Calculated properties

Calculations on SnOHCl [Pmm2] with GGA-PBE yield a volume of 18 Å³/atom. Calculations on Ba4Zr3HfO12 [P4/mmm] with PBE0 yield a theoretical band gap of 5.5 eV. Calculations on WMoSi4 [P2] with PET-OMat-S (machine-learned potential) yield a volume of 14 Å³/atom. Calculations on Sc2ZrAs2Se2 [Pmmm] (under biaxial strain of +2% in the (001) plane, other dimensions fixed) with DFT-LDA yield a mean distance to the nearest neighbour of 2.660 Å, a shortest distance from Sc to its first shell of neighbours of 2.654 Å and a longest distance from Sc to its first shell of neighbours of 2.700 Å. With r2SCAN meta-GGA, we obtain for InGaS3 [C2/m] (under biaxial strain of +0.5% in the (001) plane) a theoretical band gap of 1.2 eV. In the lab, unstrained InGaS3 (P61) shows a band gap of 2.73 eV (imaging spectroscopic ellipsometry). With GGA-PBE, we obtain for Na6AsPSe8 [P-4] (under biaxial strain of +1.5% in the (001) plane, other dimensions fixed) a theoretical smallest direct gap of 0.779 eV. Calculations on Ta3Nb3CN5 [Cm] (under biaxial strain of +0.8% in the (001) plane) with GGA-PBEsol yield a density of states within about 0.4 eV of the Fermi level of 0.276 states/eV per atom, an energy relative to the unstrained cell of 2.739 meV/atom and a mean in-plane stress, positive in tension of 5.353 GPa. Calculations on PbSnSe2 [R-3m] (+3.6% uniaxial deformation along [11-20]) with PET-OMat-S (machine-learned potential) yield a volume of 29 Å³/atom. With DFT-LDA, we obtain for GeSi7 [P-43m] (+2% uniaxial deformation along [111]) a theoretical smallest direct gap of 0.247 eV. Calculations on NbW2 [I4/mmm] with GGA-PBEsol yield a density of states within about 0.2 eV of the Fermi level of 0.395 states/eV per atom and a mean Fermi velocity of 8.020 10⁵ m/s. With r2SCAN meta-GGA, we obtain for B1 InAs a density of states within about 0.2 eV of the Fermi level of 0.535 states/eV per atom and a mean Fermi velocity of 8.007 10⁵ m/s. With GGA-PBE, we obtain for Mg2TiGeO6 [R3] (in the Mg2SnGeO6 lattice) (remark: doubtful) an electron effective mass of 2.08 m_e. Calculations on TiSiO4 [F-43m] with PW91 yield a volume of 21 Å³/atom. Calculations on Sn2HfNbO6 [Fm-3m] with r2SCAN meta-GGA yield a theoretical band gap of 0.0 eV. With MACE-MPA-0 (machine-learned potential), we obtain for Sr2CuSbO6 [Fm-3m] a volume of 13 Å³/atom. With PET-OMat-S (machine-learned potential), we obtain for GeSe2 [I-42d] (+1.5% uniaxial deformation along [001]) a volume of 30 Å³/atom. With PBE+D3(BJ), we obtain for InTe [C2/m] a bulk modulus of 31 GPa. Experiment gives InTe (I4/mcm) a bulk modulus of 28.7 GPa (high-pressure diffraction). With PET-OMat-S (machine-learned potential), we obtain for Zr2PdNi [P4/mmm] a volume of 18 Å³/atom. With r2SCAN meta-GGA, we obtain for Pt2Pd [P-3m1] a density of states within about 0.2 eV of the Fermi level of 1.790 states/eV per atom and a mean Fermi velocity of 3.469 10⁵ m/s. Calculations on Nb3WO8 [P2/m] (under biaxial strain of +1% in the (001) plane) with PW91 yield a theoretical band gap of 0.0 eV. Calculations on YAlN2 [R3m] with GGA-PBE yield a volume of 14 Å³/atom. Calculations on KYCuO3 [Imm2] with r2SCAN meta-GGA yield a formation energy of -2.1 eV/atom. Calculations on YGe2TaO6 [P4/mmm] with GGA-PBEsol yield an electron effective mass of 0.24 m_e. Calculations on TiSi3C4 [P3m1] (-4.5% uniaxial deformation along [11-20]) with GFN1-xTB (tight binding) yield a theoretical band gap of 0.4 eV.